Calculated properties

monoclinic ScVO4 in P2_1/c; DFT-r2SCAN; modulus of elasticity in shear 42 GPa; elastic modulus 110 GPa
C15 TiFe2; DFT-r2SCAN; modulus of elasticity in shear 91 GPa; elastic modulus 225 GPa
monoclinic InSb in C2/m; r2SCAN+rVV10; modulus of elasticity in shear 18 GPa; elastic modulus 48 GPa [observed: InSb (F-43m): shear modulus 22.1 GPa (isotropic average of measured elastic constants); InSb (zincblende, F-43m): Young's modulus 61.9 GPa (isotropic polycrystal average)]
tetragonal Ti3NbSe2 in P4mm; DFT-r2SCAN; modulus of elasticity in shear 33 GPa; elastic modulus 80 GPa
Hf4Nb2Mn7 in R-3m; DFT-r2SCAN; modulus of elasticity in shear 85 GPa; elastic modulus 199 GPa
orthorhombic Sr5Bi6NiO12Br6 in Amm2; r2SCAN+rVV10; modulus of elasticity in shear 25 GPa; elastic modulus 64 GPa
tetragonal Cu10In4Ga5AlS20 in I-4; DFT-r2SCAN; modulus of elasticity in shear 33 GPa; elastic modulus 88 GPa
orthorhombic K2HgSn in Cmcm; DFT-r2SCAN; modulus of elasticity in shear 8 GPa; elastic modulus 21 GPa
tetragonal MnRu2O6 in P4_2/mnm; DFT-r2SCAN; modulus of elasticity in shear 116 GPa; elastic modulus 302 GPa
tetragonal Mg12Ni3O16 in I4/mmm; r2SCAN+U; modulus of elasticity in shear 118 GPa; elastic modulus 286 GPa
monoclinic La2CuFeO6 in P2_1/c; r2SCAN+U; modulus of elasticity in shear 79 GPa; elastic modulus 203 GPa
rhombohedral MnCuP in R-3m; DFT-r2SCAN; modulus of elasticity in shear 43 GPa; elastic modulus 112 GPa
tetragonal LiSr2FeN2 in P4_2/mmc; DFT-r2SCAN; modulus of elasticity in shear 36 GPa; elastic modulus 91 GPa
orthorhombic CuGa2O4 in Imma; r2SCAN+U; modulus of elasticity in shear 69 GPa; elastic modulus 185 GPa
hexagonal V2Al5C5 in P6_3/mmc; DFT-r2SCAN; modulus of elasticity in shear 131 GPa; elastic modulus 314 GPa
tetragonal Ca7LaCo8N8 in I-4m2; DFT-r2SCAN; modulus of elasticity in shear 54 GPa; elastic modulus 138 GPa
monoclinic Mg7V5O12 in Cm; r2SCAN+U; modulus of elasticity in shear 122 GPa; elastic modulus 296 GPa
trigonal Mg3Nb6O11 in P-3m1; DFT-r2SCAN; modulus of elasticity in shear 95 GPa; elastic modulus 246 GPa
trigonal Co2Pt3 in P-3m1; DFT-r2SCAN; modulus of elasticity in shear 81 GPa; elastic modulus 218 GPa
orthorhombic BrF in P2_12_12_1; r2SCAN+rVV10; modulus of elasticity in shear 5 GPa; elastic modulus 13 GPa
trigonal SrGa4Bi2Sb2 in P-3m1; r2SCAN+rVV10; modulus of elasticity in shear 27 GPa; elastic modulus 69 GPa
orthorhombic AgBI4 in Cmcm; DFT-r2SCAN; modulus of elasticity in shear 7 GPa; elastic modulus 19 GPa
BeMnO2 in Pca21; r2SCAN+U; modulus of elasticity in shear 71 GPa; elastic modulus 186 GPa
Fe5Ga in Cmmm; DFT-r2SCAN; modulus of elasticity in shear 60 GPa; elastic modulus 160 GPa
LaBN2 in R-3c; r2SCAN+rVV10; modulus of elasticity in shear 56 GPa; elastic modulus 148 GPa
tetragonal MoFePt2 in I4/mmm; DFT-r2SCAN; modulus of elasticity in shear 116 GPa; elastic modulus 300 GPa
MnVO3-I; r2SCAN+U; modulus of elasticity in shear 68 GPa; elastic modulus 179 GPa
Mn2GaC MAX phase in P6_3/mmc; DFT-r2SCAN; modulus of elasticity in shear 97 GPa; elastic modulus 243 GPa
orthorhombic Cs2MoOCl5 in Cmcm; r2SCAN+U+rVV10; modulus of elasticity in shear 9 GPa; elastic modulus 24 GPa
rhombohedral NbMn6Os3 in R32; DFT-r2SCAN; modulus of elasticity in shear 68 GPa; elastic modulus 176 GPa
cubic Ti4Cu8In3Al in Pm-3m; DFT-r2SCAN; modulus of elasticity in shear 57 GPa; elastic modulus 150 GPa
Fe2Se3 in P-3m1; DFT-r2SCAN; modulus of elasticity in shear 25 GPa; elastic modulus 66 GPa